Calculated properties

Formula, Space group, Case, Method, Atomic volume [Å3/atom], experiment
magnesium germanium phosphide, #33, -, DFT-PBEsol, 22.0, -
NiPd, #187, +0.75% biaxial strain parallel to (101̄0), AM05, 12.8, -
V₃Ag₂S₆Te, #189, +2.4% axial strain in the [11̄00] direction, DFT-PBEsol, 17.2, "unstrained V3Ag2S6Te (P-62m): volume 17.74 Å³/atom (293 K, diffraction)"
NiPtFeMn, #65, -, MACE-MPA-0 (machine-learned potential), 13.1, -
Pb₅S₃Se₂, #166, +3% biaxial strain parallel to (0001), RPBE, 30.0, -
cubic Rb2SiF6, Fm-3m, +0.5% uniaxial strain along [001], DFT-PBE, 17.9, -
Si5C3, Pm, at 6 GPa, DFT-PBEsol, 11.1, -
TiSc₆Te₂, #189, -, DFT-PBEsol, 22.4, -